PET-MAD-S 1.6 (machine-learned potential) gives FrZnAs (P6̄m2, hexagonal) a compression modulus of 35 GPa. PBEsol predicts that MnRhCoGa (F4̄3m, cubic) has a compression modulus of 215 GPa. MACE-MPA-0 (machine-learned potential) gives BaCa₂Mg (P4mm, tetragonal) a compression modulus of 17 GPa. MACE-MPA-0 (machine-learned potential) gives NiSnBi2 (P3m1) a compression modulus of 40 GPa. r2SCAN gives Fr2ZnCdAs2 (P-6m2) (2 + 2 superlattice) a compression modulus of 29 GPa. PBEsol predicts that ordered LiTa₀.₅Nb₀.₅O₂ (P3̄m1, trigonal) (2 + 2 superlattice) has a compression modulus of 169 GPa. PBEsol predicts that Cu₂ScAlO₄ (R3̄m, rhombohedral) (1 + 1 superlattice) has a compression modulus of 160 GPa. PET-MAD-S 1.6 (machine-learned potential) predicts that LaPdAlGa (Amm2, orthorhombic) (1 + 1 superlattice) has a compression modulus of 71 GPa. PET-OMat-S (machine-learned potential) predicts that Nb2Co3Ru (R-3m) has a compression modulus of 223 GPa. PET-OMat-S (machine-learned potential) gives ordered Fe₃Al₀.₅Ga₀.₅ (P4/mmm, tetragonal) (1 + 1 superlattice) a compression modulus of 120 GPa. PET-OMat-S (machine-learned potential) predicts that Ti2Fe4AlGa (Pmma) (2 + 2 superlattice) has a compression modulus of 150 GPa. PET-OMAD-S (machine-learned potential) gives ZrPdPtSi₂ (I4̄m2, tetragonal) a compression modulus of 177 GPa. SevenNet-l3i5 (machine-learned potential) gives CoNiAlSi₂ (P2/c, monoclinic) (2 + 2 superlattice) a compression modulus of 136 GPa. r2SCAN gives ordered CdSe₀.₅S₀.₅ (P3m1, trigonal) (3 + 3 superlattice) a compression modulus of 56 GPa. GAM gives rock-salt PbSe (Fm-3m) a compression modulus of 38 GPa. Measurements on PbSe (Fm-3m) find a bulk modulus of 54.1 GPa. SevenNet-l3i5 (machine-learned potential) predicts that NbVC₂ (P4/mmm, tetragonal) (1 + 1 superlattice) has a compression modulus of 315 GPa. MACE-MPA-0+D3(BJ) (machine-learned potential) gives LiLa₂AuO₂TeS (Pmm2, orthorhombic) (1 + 1 superlattice) a compression modulus of 67 GPa. MACE-MPA-0 (machine-learned potential) gives Sc4Au2ZnAl (R-3m) a compression modulus of 79 GPa. PET-OMat-S (machine-learned potential) predicts that LaYAg₂ (Fm3̄m, cubic) has a compression modulus of 56 GPa. PBEsol gives Nb₂CoIrSi₂ (P4̄m2, tetragonal) (2 + 2 superlattice) a compression modulus of 213 GPa. PET-OMAD-S (machine-learned potential) predicts that ordered YSi₁.₅Ge₁.₅ (C2/m, monoclinic) (2 + 2 superlattice) has a compression modulus of 86 GPa. PET-OMat-S (machine-learned potential) predicts that Mn₃Fe₃Ge₂ (Pmmm, orthorhombic) (1 + 1 superlattice) has a compression modulus of 196 GPa. MACE-MPA-0 (machine-learned potential) predicts that Co₆Al₅Ge (Cmmm, orthorhombic) has a compression modulus of 194 GPa. PET-OMat-S (machine-learned potential) predicts that W₄B₃C₃ (C2/m, monoclinic) (2 + 2 superlattice) has a compression modulus of 288 GPa. r2SCAN predicts that La2FeRuGe2 (P21/m) (2 + 2 superlattice) has a compression modulus of 69 GPa. MACE-MPA-0 (machine-learned potential) gives Pb2CdSnSe4 (P2/m) a compression modulus of 46 GPa. r2SCAN+D3(BJ) predicts that PdTeSe (P3̄m1, trigonal) (2 + 2 superlattice) has a compression modulus of 60 GPa. PET-OMat-S (machine-learned potential) gives VGeO₂ (R3̄m, rhombohedral) a compression modulus of 124 GPa. EAM (force field) gives TaTiCo₂Pt₂Al₂ (Pmm2, orthorhombic) (1 + 1 superlattice) a compression modulus of 172 GPa. r2SCAN predicts that SrLiP (P6̄m2, hexagonal) has a compression modulus of 45 GPa. r2SCAN+rVV10 gives rocksalt lead(II) sulfide a compression modulus of 61 GPa. Experimentally, it has a bulk modulus of 58.6 GPa (295 K, Voigt-Reuss-Hill average of measured elastic constants). PET-OMat-S (machine-learned potential) gives ordered Ba₀.₅Sr₀.₅Ag₂Al (C2/m, monoclinic) (2 + 2 superlattice) a compression modulus of 36 GPa.